formula, space group, system, functional, calculated band gap [eV], experiment
SiGe5N8, "Pm, monoclinic", +0.75% [001] uniaxial strain, GGA-PBEsol, 2.47, -
TaW2, Fmmm, -1.2% uniaxial strain along [001], SCAN, 0.00, -
TiTaN, "Cmmm, orthorhombic", sheared by +5.4% between the [100] and [001] axes, WC+SOC, 0.00, -
SnBiBr, "P3m1, trigonal", -, PBEsol+D3, 0.00, -
CdZn3S4, "Pm, monoclinic", -, PBE+D3, 1.83, "Cd0.25Zn0.75S (alloy, P63mc): band gap 3.2 eV (film, optical absorption)"
In2MnFeO6, "P-6m2, hexagonal", "biaxial ε_∥ = +3%, (0001) plane", GGA-PBEsol, 0.00, -
2H beta-GaSe, -, starting from the P63/mmc structure, HSE, 1.65, band gap 2.0 eV
SrAl2TiO6, "P4/mmm, tetragonal", -, GW (G0W0@PBE), 1.21, -